Simulation summary

crystal  symmetry  system  measured  functional  remark  result
ZnPb3S3Se  R3m  -  -  PBEsol  doubtful: the cell is unstable against strain in DFT  elastic constant C11 66.61 GPa; elastic constant C12 71.73 GPa; elastic constant C13 52.03 GPa; elastic constant C33 96.86 GPa; elastic constant C44 29.24 GPa
SnGaCa₂  P4/mmm  -  -  PET-OMat-S (machine-learned potential)  without LO-TO splitting  highest zone-center phonon frequency 206 cm⁻¹
Cs3Au2Cl  Immm  -  -  r2SCAN  without LO-TO splitting  highest zone-center phonon frequency 111 cm⁻¹
platinum monosilicide (PtSi)  P4/nmm  -  PtSi (Pnma): formation enthalpy -120 kJ/mol (298.15 K)  SCAN  doubtful: it includes the strain energy of another functional's geometry  formation energy -0.76 eV per atom
RhLiRb₂F₆  Fm3̄m  -  -  PET-OMat-S+D3(BJ) (machine-learned potential)  -  lowest optical phonon at the zone centre (negative if imaginary) 98.60 cm⁻¹
Mo₂Ti₂CN  Imm2  -  -  HSE06  -  formation energy -0.61 eV per atom
ZnLiCsSe₂  I4̄m2  -  -  HSE06  -  computed band gap 2.99 eV
Ti2BC  Amm2  -  -  HSE06  without LO-TO splitting  highest zone-center phonon frequency 717 cm⁻¹
Nb₂TiN  P4/nmm  keeping the HfNb₂N lattice  -  PBEsol  -  lowest optical phonon at the zone centre (negative if imaginary) 78.18 cm⁻¹
Cs2AuBr  R3m  on the lattice of Cs2AuI  -  HSE06  -  computed band gap 3.28 eV
TaBa₂RbO₅  Immm  -0.8% equibiaxial strain in (010)  -  r2SCANh  -  computed band gap 4.61 eV
SnPbGe2  Pmc21  +1.6% biaxial strain in the (001) plane  -  r2SCAN  -  density of states within about 0.2 eV of the Fermi level 0.069 states/eV per atom; energy relative to the unstrained cell 5.320 meV/atom; mean in-plane stress, positive in tension 1.727 GPa
CuPdLa₂  Fm3̄m  -  -  PBEsol  -  bulk modulus 69 GPa
Cd₃ZnTe₄  I4̄2m  -  -  PBEsol  -  formation energy -0.38 eV per atom
AgAuBa₂As₂  Amm2  -  -  r2SCAN  -  volume 27.7 Å³ per atom
Ga2BP3  Imm2  -  -  PBEsol  -  bulk modulus 104 GPa
W₄C₂SiGe  P6̄m2  -  -  HSE06  -  elastic constant C33 387.7 GPa; elastic constant C44 103.1 GPa; Poisson's ratio (Hill average) 0.348; longitudinal speed of sound in a polycrystal 5.313 km/s; transverse speed of sound in a polycrystal 2.566 km/s; elastic Debye temperature 365.4 K
HgSrAsH  P3m1  -  -  LDA  without LO-TO splitting  highest zone-center phonon frequency 1201 cm⁻¹
GeC₂N₂S₂  P1̄  -  -  LDA  -  mean electron effective mass 0.91 electron masses
MgLaSn  I4/mmm  -  -  HSE06  -  formation energy -0.73 eV per atom
BiIn₄Sb₂Se  I4̄2m  -  -  PBEsol  -  volume 35.2 Å³ per atom
HgCdTe₂  R3m  -  -  MACE-MPA-0 (machine-learned potential)  without LO-TO splitting  highest zone-center phonon frequency 145 cm⁻¹
Al₂Ga₂N₃P  P3m1  (0001) in-plane biaxial strain of +1.6%, no out-of-plane cell relaxation  -  PBEsol  without LO-TO splitting  highest zone-center phonon frequency 700 cm⁻¹
TaNb3As2P2  Cm  -1.2% biaxial strain in the (001) plane  -  r2SCAN  -  volume 16.5 Å³ per atom